First-principles data

* Nb2Mo5 in #139, +1.6% uniaxial strain along [110], other dimensions held: SevenNet-l3i5 (machine-learned potential) energy relative to the unstrained cell 3.386 meV/atom, uniaxial stress, positive in tension 4.020 GPa
* C8H20AsLiO4 in #15, at 12 GPa: LDA+SOC magnetic moment 0.03 μB/atom
* MoTe2 in P21/m, at 1 GPa: rev-vdW-DF2 volume 24.9 Å³/atom [measured: MoTe2 (P63/mmc) at ambient pressure: volume = 24.96 Å³/atom (diffraction)]
* K2CdH4 in #139: GGA-PBEsol volume 16.0 Å³/atom
* TiCrIrZn in F-43m: WC (remark: doubtful: it includes the strain energy of another functional's geometry) formation energy -0.36 eV/atom
* α-CO in P213: r2SCAN50 computed band gap 11.56 eV
* Sc2InSbO6 in R3: WC hole mass (harmonic mean over directions) 2.659 m_e
* SrGeP2O8 in #12, +2.4% biaxial strain in the (001) plane, other dimensions held: r²SCAN median energy of the optical transitions 12.70 eV, energy relative to the unstrained cell 10.86 meV/atom, mean in-plane stress, positive in tension 6.221 GPa
* Y2AuPd3 in P4mm: HISS volume 19.7 Å³/atom
* Na4UO5 in I4/m: r2SCAN0 computed band gap 5.06 eV
* TiPdSi2 in #123, +1% biaxial strain in the (001) plane: LDA density of states within about 0.2 eV of the Fermi level 0.461 states/eV per atom, mean Fermi velocity 4.272 10⁵ m/s, energy relative to the unstrained cell 1.803 meV/atom, mean in-plane stress, positive in tension 2.071 GPa
* Nb3TeI7 in #156: rev-vdW-DF2 formation energy -0.85 eV/atom
* Rh (rhodium) in #166, at 3 GPa: TASK density of states within about 0.2 eV of the Fermi level 1.427 states/eV per atom, mean Fermi velocity 4.308 10⁵ m/s
* Pb2HfNbO6 in #225: r²SCAN density 9.444 g/cm³, mean distance to the nearest neighbour 2.199 Å, lattice constant a 8.192 Å, mean distance from the Nb site to its 6 nearest neighbours 2.016 Å
* IrCu3 in #12, -1% biaxial strain in the (001) plane: r²SCAN lattice constant a 8.569 Å, lattice constant b 2.592 Å, lattice constant c 4.507 Å, density 12.92 g/cm³, mean distance to the nearest neighbour 2.573 Å, shortest distance from Cu to its first shell of neighbours 2.566 Å
* trigonal barium disilicide in #164, +0.8% uniaxial strain along [11-20]: r²SCAN density of states within about 0.2 eV of the Fermi level 0.287 states/eV per atom, mean Fermi velocity 5.726 10⁵ m/s, energy relative to the unstrained cell 0.384 meV/atom, uniaxial stress, positive in tension 0.697 GPa
* Sc2Cu2Al2InSn in #65: GGA-PBEsol volume 17.4 Å³/atom
* Y4Ga5Ge in C2/m: r²SCAN density of states within about 0.2 eV of the Fermi level 0.672 states/eV per atom
* ordered Mg1.5Cd0.5Hf2Ni3 in #6: PET-OMat-S (machine-learned potential) volume 16.7 Å³/atom
* Sr4Hf3TiO11 in #6: HSE volume 14.1 Å³/atom
* CoNi3Si4 in #26: SevenNet-l3i5 (machine-learned potential) volume 12.1 Å³/atom
* C10H8Br2F2Sb2Ni in P-1, on the lattice of C10H8Br2F2Sb2Pt: rVV10 magnetic moment 0.05 μB/atom
* KAlTe2 in #84: GGA-PBEsol volume 46.6 Å³/atom
* L10 iron palladium, spins 120° spiral: GGA-PBEsol mean distance to the nearest neighbour 2.644 Å
* Pt10InPb in #47: r2SCAN+rVV10 volume 16.0 Å³/atom
* CaPdO3 in P63mc: GGA-PBEsol formation energy -1.43 eV/atom
* Na2H16SO12 in P-1, +1.5% biaxial strain in the (001) plane: HSE06+D3 lattice constant a 7.998 Å, lattice constant b 8.191 Å, lattice constant c 8.112 Å, density 1.799 g/cm³, mean distance to the nearest neighbour 1.145 Å, shortest distance from Na to its first shell of neighbours 2.345 Å
* Pu2O2Te in #164: MACE-MPA-0 (machine-learned potential) lowest optical phonon at the zone centre (negative if imaginary) 72.68 cm⁻¹
* Y8CoAg2 in #12, +1.5% uniaxial strain along [001], other dimensions held: r²SCAN mean distance to the nearest neighbour 2.879 Å, shortest distance from Ag to its first shell of neighbours 2.886 Å, longest distance from Ag to its first shell of neighbours 3.397 Å
* Ni2S3 in R-3m, at 4.5 GPa: r2SCAN+rVV10 volume 14.1 Å³/atom
* Hg7S6Te in #166: GGA-PBEsol formation energy -0.06 eV/atom
* In3N2As in #139: GGA-PBEsol volume 16.2 Å³/atom